formula  space group  system  method  remark  result  experimental value
Nb<sub>4</sub>Se<sub>3</sub> (niobium selenide)  No. 166  -  GFN1-xTB (tight binding)  -  lowest zone-center optical phonon frequency (negative if imaginary) 30.43 1/cm  -
Cd<sub>7</sub>Si (cadmium silicide)  No. 123  uniaxially strained by -0.5% along [001]  PBEsol  -  calculated bandgap energy 0.00 eV  -
Sr2RuO2S2  I4/mmm  -  PBEsol  -  net magnetization 0.25 μB per atom  -
BaPb<sub>2</sub>Sn<sub>3</sub>O<sub>9</sub> (barium lead tin oxide)  No. 123  uniaxially strained by +3% along [110]  PBEsol  -  electron effective mass m* 0.21 m0  -
InSbNi2O6  R3  -  PBE+U  -  net magnetization 0.00 μB per atom  -
SrCaTi<sub>2</sub>O<sub>6</sub> (strontium calcium titanium oxide)  No. 65  -  r2SCAN  -  average volume per atom 11.6 Å^3/atom  -
V<sub>2</sub>Ta<sub>2</sub>C<sub>3</sub>Si  No. 160  -  PET-OMAD-S (machine-learned potential)  -  average volume per atom 11.2 Å^3/atom  -
Cs2LuTa2O8  P4/mmm  -  r2SCAN  doubtful: it includes the strain energy of another functional's geometry  E<sub>f</sub> -2.68 eV atom⁻¹  -
MnCoPd  I4mm  -  PBEsol  -  average volume per atom 12.5 Å^3/atom  -
Ba<sub>2</sub>OTe  No. 156  at 4.5 GPa  PBE  -  average volume per atom 34.8 Å^3/atom  Ba2OTe (P4/nmm) at ambient pressure: volume = 31.49 Å³/atom (200 K, diffraction)
ErTlTe<sub>2</sub> (erbium thallium telluride)  No. 166  -  PW91  -  maximum spin magnetic moment on a single atom 2.541 μ_B  -
Co-Pt-Pd-Ni compound CoPtPd<sub>2</sub>Ni<sub>4</sub>  No. 99  -  PBEsol  -  net magnetization 0.68 μB per atom  -